Simulation summary

Measurements on MnAu2 (I4/mmm) find a saturation moment per atom of 1.16 μB (in a saturating field, field-induced ferromagnetic state, above 20 kOe).
Q: What does OFR2 give for intermetallic MnAu₂ (Immm, orthorhombic)?
A: The magnetization M is 1.35 μ_B/atom.

Q: What does PBEsol give for ordered MnS₀.₈Se₀.₂ (Cm, monoclinic) (remark: not the ground state)?
A: The magnetization M is 2.35 μ_B/atom.

When CoPt3 (Pm-3m) is measured, the saturation moment per atom is 0.7 μB.
Q: What does LDA give for L12 CoPt₃?
A: The magnetization M is 0.72 μ_B/atom.

Task: estimate the LAK result for the cesium copper lead fluoride Cs₂CuPbF₆ (Fm-3m, cubic) (at the lattice parameters of Cs₂AgPbF₆).
Answer: magnetization M 0.10 μ_B/atom

Task: estimate the BLYP+SOC result for L12 TiCo₃ (under biaxial strain of +2.4% in the (110) plane).
Answer: magnetization M 0.68 μ_B/atom

Task: estimate the LDA result for cubic perovskite calcium ferrate(IV) (Pm-3m, cubic).
Answer: magnetization M 0.66 μ_B/atom

Q: What does HSE06 give for Cs2NiBr5 (I4mm)?
A: The magnetization M is 0.12 μ_B/atom.

Q: What does BEEF-vdW give for the lanthanum cobalt germanide LaCoGe (P4/nmm, tetragonal)?
A: The magnetization M is 0.23 μ_B/atom.